DFT results

gallium tribromide (GaBr3) [No. 14] by HSE06 → calculated smallest valence-to-conduction band separation at the same k-point 4.84 eV
orthoferrite SmFeO3 [Pnma], on the r2SCAN+U structure by r2SCAN0 (remark: 4f levels left out) → calculated smallest valence-to-conduction band separation at the same k-point 5.09 eV; vs measured: optical gap 2.06 eV
cubic germanium telluride [No. 225] by HSE06+D3 → calculated smallest valence-to-conduction band separation at the same k-point 0.22 eV
tin selenohypodiphosphate (Sn2P2Se6) [No. 14] by r2SCAN+rVV10, corrected for spin-orbit coupling → calculated smallest valence-to-conduction band separation at the same k-point 1.48 eV; vs measured: band gap 1.73 eV (single crystal)
1T-titanium diselenide by r2SCAN0 → calculated smallest valence-to-conduction band separation at the same k-point 1.33 eV; vs measured: TiSe2 (P-3c1): band gap 0.11 eV (film, 2 layers, 10 K, ARPES)
diopside (calcium magnesium metasilicate) by HSE06+D3 → calculated smallest valence-to-conduction band separation at the same k-point 7.20 eV
ZnS2 [Pa-3] by HSE06 → calculated smallest valence-to-conduction band separation at the same k-point 2.94 eV
KSbSe2 [P-1], on the r2SCAN+rVV10 structure by DD-r2SCANH with spin-orbit coupling → calculated smallest valence-to-conduction band separation at the same k-point 2.42 eV
Pb2VO2(SeO3)2Cl [No. 4], at the r2SCAN geometry by r2SCANh → calculated smallest valence-to-conduction band separation at the same k-point 2.40 eV
calcium iodide (CaI2) [No. 164] by HSE06 → calculated smallest valence-to-conduction band separation at the same k-point 5.41 eV
SrIn2As2 [No. 194] by PBE0 → calculated smallest valence-to-conduction band separation at the same k-point 0.70 eV
P-phase sodium niobate, at the r2SCAN geometry by DD-RSH-CAM with spin-orbit coupling → calculated smallest valence-to-conduction band separation at the same k-point 4.89 eV; vs measured: smallest direct gap 4.45 eV (295 K, spectroscopic ellipsometry)
AlVTe2O8 [No. 14], using the r2SCAN-rVV10 relaxed structure by LC-ωPBE → calculated smallest valence-to-conduction band separation at the same k-point 9.16 eV; vs measured: band gap 2.9 eV (UV-vis diffuse reflectance)
rock-salt rubidium fluoride [No. 225], at the r2SCAN geometry by B3LYP → calculated smallest valence-to-conduction band separation at the same k-point 8.01 eV; vs measured: band gap 10.3 eV (rock salt, mostly low-temperature values)
defect chalcopyrite CdGa2S4 [I-4], on the r2SCAN structure by GLLB-SC → calculated smallest valence-to-conduction band separation at the same k-point 3.81 eV; vs measured: smallest direct gap 3.25 eV (thiogallate, 300 K, forbidden transition, optical)
AgAuTe4 [P2/c] by PBE0 → calculated smallest valence-to-conduction band separation at the same k-point 1.49 eV
mercurous fluoride (HgF) [No. 139] by HSEsol → calculated smallest valence-to-conduction band separation at the same k-point 3.84 eV
beryllium telluride (BeTe) [No. 216], at the r2SCAN geometry by GLLB-SC → calculated smallest valence-to-conduction band separation at the same k-point 4.93 eV; vs measured: smallest direct gap 4.1 eV (zinc blende, 300 K, optical reflection)
PbCrO4 [P21/c], on the r2SCAN structure by r2SCANh → calculated smallest valence-to-conduction band separation at the same k-point 2.80 eV; vs measured: band gap 2.3 eV (monazite, monoclinic P21/n, optical absorption)
orthorhombic barium hydride by optB88-vdW → calculated smallest valence-to-conduction band separation at the same k-point 3.48 eV
Bi2I4O13 [No. 19], at the r2SCAN geometry by HISS → calculated smallest valence-to-conduction band separation at the same k-point 5.08 eV
rock-salt barium sulfide, using the r2SCAN-rVV10 relaxed structure by an optimally tuned hybrid with spin-orbit coupling → calculated smallest valence-to-conduction band separation at the same k-point 3.98 eV; vs measured: smallest direct gap 3.94 eV (NaCl structure, 2 K, at X)
strontium thiogallate (SrGa2S4) [No. 70], at the r2SCAN geometry by B3LYP → calculated smallest valence-to-conduction band separation at the same k-point 4.32 eV
chalcopyrite silver aluminum telluride, using the r2SCAN-rVV10 relaxed structure by PBE0 → calculated smallest valence-to-conduction band separation at the same k-point 2.74 eV; vs measured: band gap 2.27 eV